Computed values

Experiment gives ZnTe (P63mc) a band gap of 2.3 eV (nanostructure, micro-photoluminescence of single nanowires at room temperature). PBEsol0 predicts that a Mg substitutional on Zn (Mg_{Zn}) in hexagonal zinc telluride (P6_3mc) (1 in 18) has a calculated maximum gap around the Fermi energy of 2.843 eV and a calculated energy separation between the highest filled and lowest empty states of 2.843 eV. DFT-HSE06 gives a Te substitutional on Sb (Te_{Sb}) in Ga4SnSb2Se (I-42m) (1 in 8) a calculated maximum gap around the Fermi energy of 0.426 eV and a calculated energy separation between the highest filled and lowest empty states of 0.000 eV.